First-principles data

Crystal, Space group, System, Theory, Result, observed
AlNb2Mo3Co7, R3m, -, DFT-PBEsol, total magnetic moment per atom 0.03 μB per atom, -
monoclinic Na₂TaNbN₄, C2/m, -, PET-OMat-S (machine-learned potential), lowest zone-center optical phonon frequency (negative if imaginary) -192.8 cm⁻¹, -
WTiV2Si4, Pmm2, -1.5% biaxial strain in the (100) plane, MACE-MPA-0 (machine-learned potential), average volume per atom 13.7 Å³/atom, -
orthorhombic HfNbW₂Si₄, Pmm2, -, PET-OMat-S (machine-learned potential), isotropic shear modulus μ (Hill approximation) 60.20 GPa; Hill Young's modulus E_H 161.6 GPa; Poisson's ratio from the Hill-averaged bulk and shear moduli 0.342; v_L (polycrystal) 5.085 km s⁻¹; polycrystalline transverse sound velocity 2.490 km s⁻¹; θ_D from the mean sound velocity 330.0 K, -
baddeleyite TiO₂, -, under 16 GPa, DFT-HSE06, computed E_gap 3.79 eV, TiO2 (TiO2(B)): band gap 3.0 eV (n-type)
MgSiN2, R3m, -, PW91, E_form -1.01 eV atom⁻¹, -
W4SSe7, P3m1, +2.4% biaxial strain in the (0001) plane, PET-MAD-S 1.6+D3(BJ) (machine-learned potential), average volume per atom 21.3 Å³/atom, -
BaCaF2I2, R3m, -, PBEsol0, computed minimum direct band gap 5.184 eV, -
trigonal SnGe₉Si₂, P3m1, +1.2% (0001) biaxial strain, CHGNet 0.3.0 (machine-learned potential), average volume per atom 24.3 Å³/atom, -
Al4PAs3, R3m, "+3% biaxial strain in the (0001) plane, other dimensions held", DFT-PBEsol, lowest zone-center optical phonon frequency (negative if imaginary) 61.04 cm⁻¹; ε_∞ (isotropic average) 9.588; isotropically averaged refractive index n(λ → ∞) 3.096, -
rhombohedral GaInO₃, R3c, -, AM05, m_h* (harmonic average over directions) 1.516 mₑ, -
orthorhombic ordered GaP₀.₅As₀.₅, Ima2, -, HSE06@PBE, computed E_gap 1.88 eV, "GaP0.5As0.5 (alloy, F-43m): band gap 2.0 eV (300 K)"